Simulation summary

Crystal & Space group & Case & experimental value & Theory & Theoretical widest gap near the Fermi level [eV] & Theoretical gap between filled and empty levels [eV] \\
\hline
α-SnS & - & - & band gap 1.09 eV (orthorhombic (GeS-type, Pnma), single crystal, 300 K, optical absorption) & HSEsol & 1.304 & 1.304 \\
benitoite-type BaSi$_4$O$_9$ & - & lead dopant on a silicon site (Pb$_{Si}$) (4-fold site), 1 in 8 & - & evGW0@r2SCAN & 5.046 & 5.046 \\
orthorhombic Sr$_2$OTe & Cmcm, no. 63 & - & - & TM & 1.568 & 1.568 \\
rhombohedral Ba$_2$BiSbO$_6$ & R$\bar{3}$, no. 148 & zinc dopant on a bismuth site (Zn$_{Bi}$), 1 in 4 & - & r2SCAN & 2.155 & 0.000 \\